As measured, ZnO (P63mc) at ambient pressure has a volume of 11.90 Å³/atom (293 K, diffraction). CHGNet 0.3.0 (machine-learned potential) predicts that zinc-blende ZnO (at 3 gigapascals) has a volume per atom of 12 Å³/atom.
r2SCAN+SOC predicts that tetragonal TiNb₂Ru₃ (P4/mmm, No. 123) has a volume per atom of 15 Å³/atom.
Experimentally, unstrained Sn (gray tin, Fd-3m) has a density of 5.765 g/cm³. DFT-PBEsol gives α-elemental tin (Fd3̄m, No. 227) (under biaxial strain of +1.5% in the (001) plane) a crystallographic density D_x of 5.558 g cm⁻³, a mean nearest-neighbor separation of 2.846 Å, a minimum distance from Sn to its nearest neighbors of 2.846 Å, a longest Sn–neighbour distance in the first coordination sphere of 2.846 Å and a relative change in the (001) interplanar spacing of -1.570 %.
In the lab, PtSn (P63/mmc) shows a volume of 19.78 Å³/atom (diffraction). DFT-PBE gives NiAs-type PtSn (P63/mmc) a volume per atom of 21 Å³/atom.
DFT-PBEsol predicts that Ga3P2Sb (P3m1) has an elastic stiffness constant C44 of 36.38 GPa, a ν_H of 0.255, an empirical-model Hv of 6.098 GPa, a v_L (polycrystal) of 5.072 km/s, a S-wave velocity of the polycrystalline material of 2.908 km/s and a Debye temperature from elastic wave velocities of 339.3 K.
PBEsol+SOC gives full-Heusler HfNi2Sn (Fm-3m) an electronic density of states near the Fermi level (within about 0.2 eV) of 0.543 states/eV per atom and a ⟨v_F⟩ of 3.934 10⁵ m/s.
r2SCAN+rVV10 gives graphite (carbon) (P6₃/mmc, No. 194) (under biaxial strain of +1.5% in the (0001) plane) an elastic strain energy of 14.58 meV atom⁻¹ and an avg. in-plane stress (+ = tension) of 18.03 GPa.
DFT-PBEsol predicts that tetragonal InAl₂SbAs₂ (I4̄m2, No. 119) has a volume per atom of 27 Å³/atom.
DFT-PBEsol predicts that cubic Rb₃W (Fm3̄m, No. 225) has a bulk modulus K of 9 GPa.
DFT-PBEsol gives Lu (P63/mmc) (+2% uniaxial strain along [0001]) an average transverse strain of -0.334 %.
Experiment gives SrS (Fm-3m) a = 6.02 Å (298 K) and a density of 3.643 g/cm³. DFT-PBEsol predicts that rock-salt strontium monosulfide (Fm3̄m, No. 225) has a unit cell dimension a of 5.968 Å, a crystallographic density D_x of 3.739 g cm⁻³, a mean nearest-neighbor separation of 2.984 Å and a mean Sr–neighbor distance (6 nearest neighbors) of 2.984 Å.
DFT (LDA) gives KInSe2 (I4/mcm) (on the lattice of TlInSe2) a wavenumber of the lowest-lying optical phonon at the Brillouin zone centre (negative if imaginary) of 62.21 1/cm.